DFT results

Formula	Space group	Theory	Volume [Å³ per atom]	measured
La3Zn2Si4	C2/m, No. 12	r2SCAN	22.0	-
C18H12F4N2S2	P21/c, No. 14	r²SCAN+rVV10	10.6	-
V3Pd2Pt3	Immm, No. 71	r2SCAN	14.6	-
Rb2WBr4F2	C2/m, No. 12	r²SCAN+U+rVV10	27.3	-
ErMn6Sn6	P6/mmm	r2SCAN	19.2	-
Zr2Pd2AlSb	I-42d, No. 122	r2SCAN	20.6	-
NbFeSi	P21/m	r2SCAN	13.8	-
LiNb2B6	P6/mmm, No. 191	r2SCAN	8.9	-
BaAu2SiSe4	I222	r²SCAN+rVV10	27.0	-
La5Y3S8	R-3m, No. 166	r2SCAN	23.8	-
Sr2AgZn4In3	P-4m2	r2SCAN	23.3	-
Sc2TaWC4	P2/m, No. 10	r2SCAN	11.4	-
NiPt5Se12	C2/m, No. 12	r²SCAN+rVV10	21.4	-
InZr5S8	C2/m, No. 12	r2SCAN	22.1	-
AgC3O2N4H3	P-1, No. 2	r²SCAN+rVV10	10.2	volume 10.69 Å³/atom (293 K, diffraction)
CaSn2Se4	Cmcm, No. 63	r²SCAN+rVV10	25.9	-
C6H7IN2S	P-1, No. 2	r²SCAN+rVV10	12.1	volume 12.66 Å³/atom (296 K, diffraction)
Gd3Mg3PtGe2	P-62m	r2SCAN	22.1	-
Cs2VTe2S	C2/m, No. 12	r²SCAN+rVV10	40.2	-
Mg3RhIn3	P63/mmc, No. 194	r2SCAN	20.7	-
Sc5Ag	Cm, No. 8	r2SCAN	23.2	-
VPd12	Im-3, No. 204	r2SCAN	15.2	-
FeRu6Ga5	Cmmm	r2SCAN	13.4	-
LiUSnS4	Imma	r²SCAN+rVV10	24.8	-